Simulation summary

When orthorhombic NbTiN2 (Pmm2, no. 25) is calculated with GGA-PBEsol, the volume per atom is 10.1 Å³ per atom.
When ZnGeN2 (R-3m) is calculated with PBE+D3(BJ), the formation energy from the elements is -0.11 eV atom⁻¹.
We ran MACE-MPA-0+D3(BJ) (machine-learned potential) on RbBH8O7 (P-1) and found that its volume per atom is 10.2 Å³ per atom.
We ran GGA-PBE on trigonal Co3IrRu3 (P3m1, no. 156) (-2% [0001] uniaxial strain) and found that its DOS near EF (about ±0.4 eV) is 1.115 states/eV per atom, its electron spin polarization in an energy window around EF is -13.79 %, its maximum atom-resolved spin moment is 1.707 Bohr magnetons, its energy relative to the unstrained structure is 6.560 meV per atom and its uniaxial normal stress (compression negative) is -7.987 GPa.
When tetragonal Sn2Al2FeMn (P-4m2, no. 115) (ε_biax = -3.6% in the (001) plane) is calculated with AM05, the volume per atom is 15.8 Å³ per atom.
When a two-dimensional crystal of TiBr3 (titanium tribromide) (isotropic in-plane strain of -1.5%) is calculated with LDA, the maximum atom-resolved spin moment is 0.825 Bohr magnetons, the energy relative to the unstrained structure is 3.148 meV per atom and the mean in-plane stress (σxx + σyy)/2 (negative in compression) is -0.797 N/m.
When osbornite (titanium nitride) (+1% [001] uniaxial strain) is calculated with GFN1-xTB (tight binding) (remark: without LO-TO splitting), the top zone-centre optical mode is 290 cm^-1.
We ran LDA on tetragonal ordered Ba0.5Ca0.5FCl (P4mm, no. 99) (+0.8% [001] uniaxial strain) and found that its mean transverse normal strain is -0.297 %.
When HfZrSi4 (F222) is calculated with GGA-PBE, the calculated density is 6.424 g cm⁻³, the mean nearest-neighbor separation is 2.653 angstrom, the lattice constant a is 5.089 angstrom, the unit-cell edge length b is 8.668 angstrom, the c-axis length is 8.955 angstrom and the avg. NN distance at the Zr site (10 neighbors) is 2.830 angstrom.
When tetragonal GaZn4Ni5 (P4/m, no. 83) is calculated with PET-OMat-S (machine-learned potential), the elastic stiffness constant C11 is 214.3 GPa, the elastic stiffness constant C12 is 87.34 GPa, the elastic stiffness constant C13 is 139.5 GPa, the elastic stiffness constant C33 is 175.7 GPa and the elastic stiffness constant C44 is 95.98 GPa.
When trigonal PbSi3C4 (P3m1, no. 156) is calculated with GGA-PBE (remark: without LO-TO splitting), the top zone-centre optical mode is 886 cm^-1.
We ran r²SCAN on Mg2CuGeO4 (Cm) and found that its DOS near EF (about ±0.2 eV) is 0.324 states/eV per atom.
When rhombohedral SnPbSSe (R3m, no. 160) (shear strain of +4.5% between the [1-100] and [0001] directions) is calculated with GGA-PBE, the mean nearest-neighbor separation is 2.878 angstrom, the shortest S–neighbor distance in the first coordination shell is 2.842 angstrom and the longest S–neighbour distance in the first coordination sphere is 3.142 angstrom.
When MgO (Fm-3m) (+3% biaxial strain in the (111) plane) is calculated with GGA-PBE (remark: without LO-TO splitting), the top zone-centre optical mode is 320 cm^-1. In experiments on unstrained MgO (rocksalt, Fm-3m), the highest zone-centre phonon is 396.5 cm⁻¹ (single crystal, 295 K, infrared reflectance).
When orthorhombic PdPtGeSi (Pmn21, no. 31) is calculated with GGA-PBEsol, the DOS near EF (about ±0.2 eV) is 0.245 states/eV per atom.
We ran GGA-PBEsol on cubic Cs2NaYCl6 (cesium sodium yttrium chloride) (Fm-3m, no. 225) (lattice fixed to that of Cs2NaLaCl6) and found that its calculated minimum direct band gap is 5.072 eV.
We ran Tersoff (force field) on 3C-silicon carbide (-2.4% [001] uniaxial strain) and found that its volume per atom is 9.7 Å³ per atom. When unstrained SiC (F-43m) is measured, the volume is 10.35 Å³/atom (diffraction).
We ran PBE+D3(BJ) on trigonal BeCdSSe (P3m1, no. 156) (remark: without LO-TO splitting) and found that its top zone-centre optical mode is 524 cm^-1.
When a two-dimensional crystal of NiRuCl6 is calculated with RPBE, the calculated electronic band gap is 0.43 eV.
When monoclinic ordered Hf0.5Ti0.5I4 (P2, no. 3) (+1% [100] uniaxial strain) is calculated with PET-OMAD-S+D3(BJ) (machine-learned potential), the volume per atom is 34.2 Å³ per atom.
When ZnMn2O4 (Fddd) is calculated with PBE+U, the formation energy from the elements is -1.98 eV atom⁻¹. Experimentally, ZnMn2O4 (hetaerolite, I41/amd) has a formation enthalpy of -1337 kJ/mol (298.15 K).
We ran GGA-PBE on YFe2ZnP3 (Cmcm) and found that its net spin moment is 0.00 μB/atom.
When trigonal HfSiC2 (P3m1, no. 156) is calculated with PW91 (remark: doubtful: it includes the strain energy of another functional's geometry), the formation energy from the elements is -0.16 eV atom⁻¹.
We ran RPBE on trigonal MgSiN2 (magnesium silicon nitride) (P3m1, no. 156) (+1.5% biaxial (0001) strain at constant perpendicular cell length) and found that its energy relative to the unstrained structure is 5.461 meV per atom and its half-trace of the in-plane stress tensor (compression negative) is 5.154 GPa.
When SnGeSi6 (R3m) (+1.2% biaxial strain in the (0001) plane) is calculated with SevenNet-0 (machine-learned potential) (remark: without LO-TO splitting), the top zone-centre optical mode is 402 cm^-1.
We ran GGA-PBEsol on a two-dimensional crystal of Bi2MnS4 and found that its maximum atom-resolved spin moment is 4.151 Bohr magnetons.
When hexagonal GeTiO4 (P63mc, no. 186) is calculated with LDA, the conduction-band effective mass is 4.04 m₀.
When monoclinic ordered Mg0.375Zn0.625O (Cm, no. 8) is calculated with GGA-PBE, the calculated electronic band gap is 1.67 eV.
When orthorhombic ordered Ba0.5Ca0.5CdSi (Pmm2, no. 25) is calculated with SCAN (remark: doubtful: it includes the strain energy of another functional's geometry), the formation energy from the elements is -0.33 eV atom⁻¹.
We ran GGA-PBEsol on orthorhombic Ag2S (silver sulphide) (Cmcm, no. 63) (ε_biax = +1.2% in the (100) plane) and found that its energy relative to the unstrained structure is 0.136 meV per atom and its half-trace of the in-plane stress tensor (compression negative) is 0.148 GPa.
We ran r²SCAN on monoclinic Sn2CuAg5 (Pm, no. 6) (-3.6% [001] uniaxial strain) and found that its volume per atom is 17.9 Å³ per atom.
When NaBaZrBiO6 (P4/nmm) (-1.5% uniaxial strain along [110], other dimensions held) is calculated with r²SCAN, the energy relative to the unstrained structure is 3.364 meV per atom and the uniaxial normal stress (compression negative) is -4.818 GPa.